Simulation summary

La₅Lu₃Hf₈O₂₈ [R32]
functional: r²SCANh
V/N: 13.7 Å³ per atom

mercury(II) bromide iodide (HgIBr) [Cmc2₁]
functional: rev-vdW-DF2
V/N: 36.2 Å³ per atom

CaRe₄Al₈ [I4/mmm]
functional: DFT-r2SCAN
V/N: 16.3 Å³ per atom

Cs₄BiSbCl₁₂ [R3̄m]
functional: r²SCAN+rVV10
V/N: 31.2 Å³ per atom

ZnBe₂N₂ [I4̄m2]
functional: BEEF-vdW
V/N: 9.5 Å³ per atom

iron(II) titanate (FeTiO₃) [R3c]
functional: DFT-r2SCAN
V/N: 10.3 Å³ per atom
measured: FeTiO3 (R-3): volume = 10.53 Å³/atom (diffraction)

CuNi2(HPO4)2(OH)2 [P21/c]
functional: DFT-r2SCAN
V/N: 9.4 Å³ per atom

BiMnO₄ [I4₁/amd]
functional: DFT-r2SCAN
V/N: 14.0 Å³ per atom

scheelite-type potassium periodate
functional: DFT-r2SCAN
V/N: 17.2 Å³ per atom
measured: volume = 17.49 Å³/atom (diffraction)

BaYFe₂O₆ [Pc]
functional: DFT-r2SCAN
V/N: 11.9 Å³ per atom

ScCrFeSi₂ [P4₂/mmc]
functional: DFT-r2SCAN
V/N: 14.8 Å³ per atom

FeH2BO3(OH) [P-1]
functional: r²SCAN+U+rVV10
V/N: 8.8 Å³ per atom